R8 Si [R-3, No. 148], neutral hydrogen at an interstitial site (H_i), 32-atom cell, from the pure elements / PBEsol / energy of formation: 0.66 eV
GaBNP [P-6m2, No. 187], carbon at the nitrogen position (CN), 1 in 9 / PBE+D3(BJ) / total magnetic moment per cell: 0.998 Bohr magnetons / maximum spin magnetic moment on a single atom: 0.335 Bohr magnetons
Ni2Al5(100) surface [C2/m, No. 12], 8.9 Å film / r2SCAN / WF: 4.06 eV
HfTaC2 [R-3m, No. 166] / MACE-MPA-0 (machine-learned potential) / formation enthalpy: -0.90 eV atom⁻¹
In2O3(001) surface [C2/c, No. 15], 5.3 Å film / PBEsol / avg. NN distance rNN: 2.031 angstrom / slab thickness between the outermost nuclei: 4.573 angstrom / minimum nearest-neighbour distance: 1.961 angstrom
NbVO5 [Cm], (010) surface, 7.4 Å film / r²SCAN+rVV10 / calculated E_gap: 2.31 eV
monoclinic GaTe [C2/m], sheet, 2 layers / HSE06@PBE / ionization potential (IP): 5.20 eV; vs experimental value: GaTe (C2/m): ionisation energy 4.95 eV
Ni3PtO8 [P-3m1, No. 164] / rev-vdW-DF2 / formation enthalpy: -0.78 eV atom⁻¹
half-Heusler ScAuSn [F-43m], Ti substituting for Sc, 1 in 8 / r²SCAN+rVV10 (remark: doubtful) / total magnetic moment per cell: 0.333 Bohr magnetons / maximum spin magnetic moment on a single atom: 0.416 Bohr magnetons
InAs, (110)-oriented film, about 9 Å thick / PBEsol / electron affinity: 4.07 eV
rock-salt LiBr(001) surface, 8.1 Å film / LDA / calculated smallest valence-to-conduction band gap at the same k-point: 4.966 eV; vs experimental value: bulk LiBr (NaCl structure, Fm-3m): band gap 7.6 eV
monoclinic HfO2(001) surface, 13.1 Å film / r²SCAN+D3(BJ) / ionization potential (IP): 7.37 eV
TaTiC2 [P4/mmm], (110) surface, 6.6 Å film / AM05 / calculated E_gap: 0.00 eV
HfZr2CN2(110) surface [I4mm, No. 107], 9.2 Å film / PBE / near-Fermi-level density of states (DOS, window half-width ≈ 0.2 eV): 0.204 states/eV per atom
VReSi4 [C2/m, No. 12] / PET-OMat-S (machine-learned potential) (remark: without LO-TO splitting) / ω_max(Γ): 455 cm⁻¹
TiNbSi2 [Immm], (010) surface, 9.1 Å film / PBE / specific surface energy: 1.27 J/m2
NbVO4(110) surface [I4_1md, No. 109], 4.7 Å film / r2SCAN (remark: doubtful: it includes the strain energy of another functional's geometry) / specific surface energy: 1.08 J/m2
NaLiTaNbO6 [R3, No. 146] / PBEsol / D_calc: 5.868 g/cm³ / avg. NN distance rNN: 1.975 angstrom / lattice parameter a: 5.336 angstrom / unit cell dimension c: 13.76 angstrom / average distance from Li to its 6 nearest neighbors: 2.216 angstrom / average distance from Na to its 6 nearest neighbors: 2.413 angstrom
Cu2O(111) surface [Pn-3m, No. 224], 7.5 Å film / PBE / ionization potential (IP): 4.85 eV; vs experimental value: ionisation energy 5.78 eV ((111) face, 90 K, 6 eV laser photoemission)
GdPt3 [Pm-3m, No. 221] / PBEsol / lattice parameter a: 4.081 angstrom / D_calc: 18.15 g/cm³ / avg. NN distance rNN: 2.885 angstrom / minimum nearest-neighbour distance: 2.885 angstrom; vs experimental value: a = 4.091 Å (diffraction)
TiTaSiGe [Cm], (010) surface, 7.1 Å film / PBE / WF: 4.24 eV
FeCoNi2(110) surface [Pmmm, No. 47], 8.0 Å film / PBEsol / WF: 5.23 eV
HfVS4 [C2/m, No. 12], 2D form, 1 layer / r²SCAN+D3(BJ) / WF: 6.12 eV
GaAl(100) surface [C2/m, No. 12], 18.9 Å film / r2SCAN (remark: doubtful: the k-mesh, or the interpolation on it, may be too coarse) / near-Fermi-level density of states (DOS, window half-width ≈ 0.2 eV): 0.345 states/eV per atom
tetradymite-type Sb2SeTe2 [R-3m, No. 166] / PBE+D3(BJ) / lattice parameter a: 4.181 angstrom / unit cell dimension c: 29.24 angstrom / D_calc: 6.503 g/cm³ / avg. NN distance rNN: 2.981 angstrom / average layer spacing d_avg: 9.746 angstrom; vs experimental value: a = 4.178, c = 29.896 Å (rhombohedral tetradymite, 300 K, hexagonal setting, powder XRD)
Pt3S2Se4 [P-3m1], neutral H interstitial, 36-atom cell / r²SCAN+D3(BJ)-ATM / near-Fermi-level density of states (DOS, window half-width ≈ 0.4 eV): 0.206 states/eV per atom
Au [Fm-3m], (001) surface, 8.2 Å film / LDA (remark: doubtful: it includes the strain energy of another functional's geometry) / specific surface energy: 1.39 J/m2; vs experimental value: Au (Fm-3m): mean surface energy 1.41 J/m² (at melting point, in vacuum, zero creep)
Zr2Pt3S3Se7 [P3m1, No. 156], neutral vacant platinum site (VPt) (site 1 of 3), 45-atom cell / LDA / near-Fermi-level density of states (DOS, window half-width ≈ 0.4 eV): 0.351 states/eV per atom
PtSTe [P3m1, No. 156], 2D form, 1 layer / PBE (remark: doubtful) / electron affinity: 3.80 eV
zinc-blende CdSe [F-43m], (110) surface, 4.3 Å film / PBE0@PBE / calculated E_gap: 3.45 eV; vs experimental value: bulk CdSe (zincblende, F-43m): band gap 1.7 eV (300 K)
K8SeS3 [Pm-3m] / PET-OMat-S+D3(BJ) (machine-learned potential) / transverse wave speed cT in a polycrystalline solid: 2.077 km/s / Debye temperature derived from elastic moduli: 213.4 K
PbCdSeTe(11-20) surface [R3m, No. 160], 8.7 Å film / HSE06@PBE / electron affinity: 3.24 eV